GGA-PBEsol predicts that the (010) surface of Hf2NbTi2C5 (Imm2) (6.7 Å film) has a calculated energy gap of 0.00 eV.
HSE06@PBE predicts that tetragonal HfZrGeSiO8 (I-4) has a calculated energy gap of 6.12 eV.
rev-vdW-DF2 predicts that tetragonal SrAl3Ga intermetallic (I-4m2) has a calculated energy gap of 0.00 eV.
r2SCAN+rVV10 gives a sheet of Bi2Sb2Se3Te3 (Cm) (2 layers) a calculated energy gap of 0.57 eV.
HSE06@PBE predicts that the ferroelectric sodium nitrite (010) surface (film thickness 10.8 Å) has a calculated energy gap of 3.90 eV. Experiment gives bulk NaNO2 (Imm2) an optical gap of 3.22 eV (77 K, optical absorption onset).
GGA-PBE gives a (10-10)-oriented surface of trigonal InAl2 intermetallic (P-3m1) (film thickness 8.0 Å) a calculated energy gap of 0.00 eV.
HSEsol predicts that ScAlN2 (Pmmn) has a calculated energy gap of 1.90 eV.
PBE0@PBE gives the zinc-blende cadmium telluride (110) surface (F-43m) (film thickness 20.6 Å) a calculated energy gap of 2.46 eV. When bulk CdTe (zincblende, F-43m) is measured, the band gap is 1.49 eV (298 K, direct).